Computed values

Q: What does r2SCAN give for W2CoIr5 (Amm2)?
A: The net moment is 0.00 μB/atom.

Q: What does r2SCAN give for Cs3SrAs2O6 (P-3m1)?
A: The net moment is 0.08 μB/atom.

Task: estimate the r2SCAN result for HfVGe (I4/mmm).
Answer: net moment 0.00 μB/atom

Task: estimate the r2SCAN result for ScTiGe (P-62m).
Answer: net moment 0.08 μB/atom

Task: estimate the r2SCAN result for Mn2GaCr3S8 (R-3m).
Answer: net moment 0.00 μB/atom

Q: What does r2SCAN+U give for TlNpSbO6 (Imma)?
A: The net moment is 0.00 μB/atom.

Q: What does r2SCAN give for YFe6Ga6 (Immm)?
A: The net moment is 1.01 μB/atom.
As measured, YFe6Ga6 (alloy, I4/mmm) has a saturation moment per atom of 0.6615 μB (magnetization).

Task: estimate the r2SCAN result for CoNi2Pt (Cm).
Answer: net moment 0.94 μB/atom

Task: estimate the r2SCAN+U+rVV10 result for RbNaNi2Cl8 (R-3).
Answer: net moment 0.00 μB/atom

Q: What does r2SCAN+U give for NaNiPdO4 (Imma)?
A: The net moment is 0.14 μB/atom.

Q: What does r2SCAN give for Ti3MoMn2 (P4/mmm)?
A: The net moment is 0.00 μB/atom.

Task: estimate the r2SCAN+rVV10 result for K4La3CeTe8 (R-3m).
Answer: net moment 0.06 μB/atom

Q: What does r2SCAN give for Hf3TaMn3Fe5 (P3m1)?
A: The net moment is 1.20 μB/atom.

Q: What does r2SCAN give for KCr3Te3 (P63/m)?
A: The net moment is 0.00 μB/atom.

Q: What does r2SCAN give for CeCu2Ge2 (I4/mmm)?
A: The net moment is 0.00 μB/atom.

Q: What does r2SCAN+U give for CsTlNpBr6 (P-31c)?
A: The net moment is 0.33 μB/atom.

Task: estimate the r2SCAN+rVV10 result for TiV2Te6 (P-1).
Answer: net moment 0.31 μB/atom

Q: What does r2SCAN give for CrMn3As4 (P2/m)?
A: The net moment is 1.78 μB/atom.

Q: What does r2SCAN+U give for NaNiCo2F8 (Cmmm)?
A: The net moment is 0.42 μB/atom.

Q: What does r2SCAN give for Ni3S4 (C2/m)?
A: The net moment is 0.03 μB/atom.

Task: estimate the r2SCAN result for Ni2PtCu (I4/mmm).
Answer: net moment 0.43 μB/atom

Q: What does r2SCAN give for NiIr2 (Immm)?
A: The net moment is 0.00 μB/atom.

Q: What does r2SCAN give for VNiRhIr (Pmmm)?
A: The net moment is 0.16 μB/atom.

Task: estimate the r2SCAN result for CaMnRhSi2 (I-4m2).
Answer: net moment 0.55 μB/atom

Task: estimate the r2SCAN result for Cs4Pu3O10 (Amm2).
Answer: net moment 0.47 μB/atom

Task: estimate the r2SCAN+U+rVV10 result for CsKMnI4 (P21/m).
Answer: net moment 0.00 μB/atom

Q: What does r2SCAN+U+rVV10 give for Rb2LiTiCl6 (C2/m)?
A: The net moment is 0.00 μB/atom.

Q: What does r2SCAN give for Ti4Pd2N (Fd-3m)?
A: The net moment is 0.17 μB/atom.

Task: estimate the r2SCAN result for BiTiSe2 (P2/c).
Answer: net moment 0.00 μB/atom

Task: estimate the r2SCAN+U+rVV10 result for Rb2MoOCl5 (I4mm).
Answer: net moment 0.00 μB/atom

Task: estimate the r2SCAN result for Y2Sc2C2N (C2/m).
Answer: net moment 0.14 μB/atom

Task: estimate the r2SCAN result for V4MoPt5 (P4/mmm).
Answer: net moment 0.00 μB/atom